Simulation summary

gamma-P₃N₅ (No. 44) was studied in PET-MAD-S 1.6 (machine-learned potential), where its atomic volume equals 9.4 Å³ per atom. Experimentally, it has a volume of 9.25 Å³/atom (diffraction).
Within PBE, InNaO (No. 123) (biaxial ε∥ = +1.5%, (110) plane) is found to have an atomic volume of 17.9 Å³ per atom.
Within rVV10, Mo (Fm-3m) is found to have an atomic volume of 16.4 Å³ per atom. As measured, Mo (Im-3m) has a volume of 15.57 Å³/atom (diffraction).
Within SevenNet-0 (machine-learned potential), TlBiS₂ (No. 194) is found to have an atomic volume of 27.9 Å³ per atom. Measurements on TlBiS2 (R-3m) find a volume of 26.59 Å³/atom (295 K, diffraction).
Within PBEsol, Y₅GaN₆ (No. 187) is found to have an atomic volume of 16.0 Å³ per atom.
Within RPBE, GeGaSbS4 (I-4m2) is found to have an atomic volume of 23.1 Å³ per atom.
NiAl₅ (No. 12) (uniaxial [100] strain of -3%) was studied in PBE, where its atomic volume equals 14.9 Å³ per atom.
Hf2WVO8 (Cmmm) (+2% biaxial strain in the (100) plane) was studied in PBEsol, where its atomic volume equals 12.1 Å³ per atom.
RuCoNi₃Al₅ (No. 38) (uniaxial [010] strain of +3%) was studied in PBE, where its atomic volume equals 12.5 Å³ per atom.
Cs₂Ni₂Cl₃I₃ (No. 8) (uniaxial [001] strain of -0.5%) was studied in PBE, where its atomic volume equals 34.9 Å³ per atom.
Cr₂WVN₄ (No. 156) was studied in MACE-MPA-0 (machine-learned potential), where its atomic volume equals 8.9 Å³ per atom.
Within PBE, Ba₂ZrSnO₆ (No. 123) (P4/mmm ordered phase, 33% dissimilar pairs) is found to have an atomic volume of 14.8 Å³ per atom.
Within GFN1-xTB (tight binding), CoSi (F-43m) is found to have an atomic volume of 17.4 Å³ per atom.
ZrSnSe₄ (No. 65) (under 6 GPa) was studied in r²SCAN, where its atomic volume equals 25.0 Å³ per atom.
Fe₄Co₃Pd (No. 123) was studied in MACE-MPA-0 (machine-learned potential), where its atomic volume equals 12.3 Å³ per atom.
Within PBEsol, Ga₃AsSb₂ (No. 44) (uniaxial [010] strain of -0.5%) is found to have an atomic volume of 26.6 Å³ per atom.
Within PET-MAD-S 1.6 (machine-learned potential), coesite (SiO₂) (No. 15) is found to have an atomic volume of 11.4 Å³ per atom. In the lab, it shows a volume of 11.39 Å³/atom (diffraction).
Sc₂InAlO₆ (No. 146) was studied in PBEsol, where its atomic volume equals 11.0 Å³ per atom.
Within r²SCAN, ScLuAl₂S₆ (No. 14) is found to have an atomic volume of 20.1 Å³ per atom.
Within PBEsol, FeSi-type RuSi (uniaxial [111] strain of +1.5%) is found to have an atomic volume of 13.0 Å³ per atom.
Within EAM (force field), W2AuAl5 (P4/mmm) (+0.5% biaxial strain in the (001) plane) is found to have an atomic volume of 17.0 Å³ per atom.
WSSe (No. 156) was studied in PBE+D3(BJ), where its atomic volume equals 18.6 Å³ per atom.
Within PET-MAD-S 1.6 (machine-learned potential), Cd2MgZnS2Se2 (Fmm2) (-0.8% uniaxial strain along [010]) is found to have an atomic volume of 24.7 Å³ per atom.
hexagonal close-packed Tc (uniaxial [11̄00] strain of -1.2%) was studied in PBEsol, where its atomic volume equals 13.9 Å³ per atom. As measured, unstrained Tc (P63/mmc) has a volume of 14.30 Å³/atom (diffraction).
Pd₅InAs (No. 123) (biaxial ε∥ = +2%, (001) plane) was studied in PBE, where its atomic volume equals 16.9 Å³ per atom.
Ni6InBi (Pmm2) was studied in LDA, where its atomic volume equals 12.5 Å³ per atom.
Within PBEsol, bcc Fe (Im-3m) is found to have an atomic volume of 10.8 Å³ per atom. Experiment gives Fe (Im-3m) a volume of 11.70 Å³/atom (8 K, diffraction).
Within PBE, HfWC (P3m1) is found to have an atomic volume of 14.1 Å³ per atom.
WMoSe4 (P-6m2) was studied in optB88-vdW, where its atomic volume equals 21.1 Å³ per atom.
Hf₄Zr₂C₃N₃ (No. 8) was studied in MACE-MPA-0 (machine-learned potential), where its atomic volume equals 12.2 Å³ per atom.
Within PBEsol, AlZrCN (P4/mmm) (-0.75% biaxial strain in the (001) plane) is found to have an atomic volume of 10.9 Å³ per atom.
TiTaW₂N₄ (No. 156) (under 4.5 GPa) was studied in PBE, where its atomic volume equals 12.1 Å³ per atom.